DFT (LDA) run on Au2 Hg1 S2 Se2 Si1 in Fmm2, #42 finished: volume = 23 Å³/atom
DFT-PBEsol run on Ta₂AlC MAX phase, pressure: 10 GPa finished: volume = 13 Å³/atom
MACE-MPA-0 (machine-learned potential) run on Sc4FeCu3 in Pmmm finished: volume = 17 Å³/atom
DFT-PBEsol run on Co1 La2 Mg1 O6 in R3̄, #148 finished: calculated band gap = 0.0 eV
rev-vdW-DF2 run on TaW3S8 in P-6m2 (remark: doubtful) finished: density of states within about 0.4 eV of the Fermi level = 0.188 states/eV per atom
DFT (LDA) run on Mg4 Ni1 Sc5 in P4/mmm, #123, uniaxial strain ∥ [001]: +1% finished: volume = 20 Å³/atom
optB86b-vdW run on C1 Nb2 Si1 in P6₃/mmc, #194 finished: density of states within about 0.2 eV of the Fermi level = 0.349 states/eV per atom
hybrid DFT (HSE06) run on Ge1 Mg2 Rh4 Zr1 in P4/mmm, #123 finished: bulk modulus = 175 GPa
PET-MAD-S 1.6 (machine-learned potential) run on In3 Rh2 Ru1 in I4/mmm, #139, (001)-plane biaxial strain: +1.5% finished: volume = 17 Å³/atom
hybrid DFT (HSE06) run on Cd1 Cu2 Ga2 S6 Zn1 in P1, #1, (001)-plane biaxial strain: +2.4% (remark: doubtful: two programs disagree under PBEsol) finished: energy relative to the unstrained cell = 10.29 meV/atom
PET-OMat-S (machine-learned potential) run on Fe2 Mn1 in Cmcm, #63 finished: shear modulus (Hill average) = 75.34 GPa, Young's modulus (Hill average) = 189.9 GPa, Poisson's ratio (Hill average) = 0.260, longitudinal speed of sound in a polycrystal = 5.307 km/s, transverse speed of sound in a polycrystal = 3.022 km/s, elastic Debye temperature = 447.2 K
vdW-DF run on Sr₃Ru₂O₇ (bilayer strontium ruthenate) in I4/mmm, #139 finished: net magnetic moment = 0.3 μB/atom
r2SCAN+D3(BJ) run on C₁₇H₁₀N₅O₈Te₄ in P1̄, #2 finished: volume = 13 Å³/atom
r2SCAN+D3(BJ) run on Se8 W2 Zr1 in P3̄m1, #164 finished: hole mass (harmonic mean over directions) = 0.571 m_e
DFT-PBEsol run on Hg2 Pb1 Te3 in Cmc2₁, #36 (remark: doubtful) finished: mean electron effective mass = 0.43 m_e
hybrid DFT (HSE06) run on Cd4 Hg1 Se5 Te1 Zn1 in Cm, #8 finished: calculated smallest direct gap = 0.975 eV
RS-DDH run on O4 Pb2 Ti1 in I4/mmm, #139, pressure: 9 GPa finished: calculated smallest direct gap = 2.423 eV
PET-OMat-S (machine-learned potential) run on Ba4 Mg1 Sn4 Sr3 in Pm, #6 finished: lowest optical phonon at the zone centre (negative if imaginary) = 44.26 cm⁻¹
rMS-RPBEl run on SmNi3B2 in P6/mmm finished: volume = 11 Å³/atom
MS2 run on Sn1 Ti3 in Pm3̄m, #221 (remark: doubtful) finished: mean Fermi velocity = 1.875 10⁵ m/s
DFT (LDA) run on Cu1 N1 V3 in Pm3̄m, #221 finished: lowest optical phonon at the zone centre (negative if imaginary) = 177.1 cm⁻¹
PET-MAD-S 1.6 (machine-learned potential) run on Ga6 Ir1 Se1 Te1 in P6̄2c, #190 finished: elastic constant C44 = 22.84 GPa, Poisson's ratio (Hill average) = 0.390, longitudinal speed of sound in a polycrystal = 3.480 km/s, transverse speed of sound in a polycrystal = 1.476 km/s, elastic Debye temperature = 183.6 K
DFT-PBEsol run on Ga3 Sc2 in Immm, #71, (100)-plane biaxial strain: +1.5% finished: volume = 19 Å³/atom
PET-OMat-S (machine-learned potential) run on Co3 Fe7 Ni3 Pd1 in P4mm, #99 finished: volume = 12 Å³/atom
DFT (r2SCAN) run on Lu1 Pt5 in P6/mmm, #191 finished: density of states within about 0.2 eV of the Fermi level = 0.720 states/eV per atom
DFT (r2SCAN) run on Hg4SSeTe2 in Ama2 finished: density = 7.683 g/cm³, mean distance to the nearest neighbour = 2.660 Å, lattice constant a = 8.947 Å, lattice constant b = 8.946 Å, lattice constant c = 12.62 Å
PET-OMAD-S (machine-learned potential) run on Nb1 Ni3 in Pmmn, #59, uniaxial strain ∥ [100]: -1% finished: energy relative to the unstrained cell = 1.044 meV/atom, uniaxial stress, positive in tension = -2.805 GPa
PBEsol+SOC run on vacancy-ordered double perovskite cesium hexabromotellurate finished: calculated band gap = 2.0 eV; vs measured: optical gap = 1.9 eV (powder, absorption edge)
DFT-PBEsol run on SrScAgTe3 in C2/m finished: volume = 29 Å³/atom
DFT (r2SCAN) run on Ca1 Co1 Ge2 Ni1 in I4̄m2, #119, (001) in-plane biaxial strain of -3%, no out-of-plane cell relaxation finished: density of states within about 0.2 eV of the Fermi level = 0.436 states/eV per atom, spin polarisation near the Fermi level = 23.84 %, largest spin moment on one atom = 0.900 μB
r2SCAN+D3(BJ) run on Al1 Ga1 In2 Zr4 in Cmmm, #65, (001)-plane biaxial strain: +1% finished: density of states within about 0.4 eV of the Fermi level = 0.601 states/eV per atom, energy relative to the unstrained cell = 2.905 meV/atom, mean in-plane stress, positive in tension = 2.224 GPa
DFT (r2SCAN) run on Cu1 Hf1 Pb1 in P6₃/mmc, #194, constrained to the HfCuSn lattice finished: mean distance to the nearest neighbour = 2.720 Å, mean distance from the Pb site to its 3 nearest neighbours = 2.570 Å